## C4H4As8 (space group P21/c), at a pressure of 4 GPa
PBE0 results
calculated minimum direct energy gap: 0.585 eV

## Li3YAs2 (space group P-3m1), at the lattice parameters of Li3AcAs2
HSE06 results
calculated minimum direct energy gap: 1.894 eV
orientationally averaged effective hole mass (harmonic average): 0.295 m_0

## MgCdGe (space group F-43m)
HISS results
calculated minimum direct energy gap: 0.763 eV

## Bi2CN2O2 (space group P-3m1)
PBEsol results
calculated minimum direct energy gap: 2.351 eV

## LiCdBr3 (space group C2/m)
PBEsol+D3(BJ) results
calculated minimum direct energy gap: 2.682 eV

## MgPb3S3Se (space group R3m)
revPBE0 results
calculated minimum direct energy gap: 1.763 eV
optical transition energy (median): 4.411 eV

## GeH3Cl (space group Cmc21), at a pressure of 1 GPa
DD-RSH-CAM results
calculated minimum direct energy gap: 7.938 eV

## Au2MoO4 (space group Fd-3m)
HLE17 results
calculated minimum direct energy gap: 1.830 eV

## Hg5BeS3Se3 (space group P3m1)
PBE0 results
calculated minimum direct energy gap: 0.890 eV

## C2H3AuClN (space group P21/m), at a pressure of 2 GPa
LDA results
calculated minimum direct energy gap: 3.581 eV

## ZnHfS3 (space group R-3), at a pressure of 6 GPa
mBJ results
calculated minimum direct energy gap: 2.500 eV

## MgAs4O8 (space group P-1)
r2SCAN+D3(BJ) results
remark: doubtful: it relaxed to a cell whose proportions differ from the given one's by over 8%
calculated minimum direct energy gap: 2.006 eV

## Zn2Al2S2Se3 (space group P-3m1)
HSE06+D3(BJ) results
calculated minimum direct energy gap: 1.742 eV
orientationally averaged effective hole mass (harmonic average): 0.501 m_0

## SnGe3Si6 (space group Imm2), +0.75% shear strain between [001] and [010]
HSE06 results
calculated minimum direct energy gap: 0.709 eV
total energy per atom referenced to zero strain: 0.252 meV/atom
σ_shear: 0.523 GPa

## delafossite CuGaO2 (space group R-3m)
HSE06 results
calculated minimum direct energy gap: 3.793 eV
experiment: CuGaO2 (Pna21): band gap = 1.47 eV (powder, diffuse reflectance absorption edge)

## Cs2ZnSi (space group Cmcm), -3% equibiaxial strain in (001), other strain components zero
PBEsol+D3(BJ) results
calculated minimum direct energy gap: 0.513 eV

## Ga3Se2S (space group P3m1), +1.5% biaxial strain in the (0001) plane
DD-RSH-CAM results
calculated minimum direct energy gap: 1.758 eV

## SiSe2 (space group P-3m1), uniaxial [11-20] strain of -3%
SOGGA11 results
remark: doubtful: the gap is so narrow that the bands may be crossed or inverted
calculated minimum direct energy gap: 1.159 eV

## La2Zr2O7 (space group Fd-3m)
HSE12 results
calculated minimum direct energy gap: 6.162 eV

## B4BiAsSb2 (space group Amm2), +1.6% equibiaxial strain in (001), other strain components zero
LAK results
calculated minimum direct energy gap: 0.771 eV

## ScSiIO6 (space group P312)
LDA results
calculated minimum direct energy gap: 1.804 eV

## C9H8ClNO3 (space group P-1), at a pressure of 1.5 GPa
DD-RSH-CAM results
calculated minimum direct energy gap: 6.086 eV

## AlBrI2 (space group P-1), at a pressure of 8 GPa
HSE06+D3 results
calculated minimum direct energy gap: 1.853 eV

## Al6NP4As (space group P3m1), at a pressure of 6 GPa
HSE06 results
calculated minimum direct energy gap: 1.082 eV
optical transition energy (median): 6.170 eV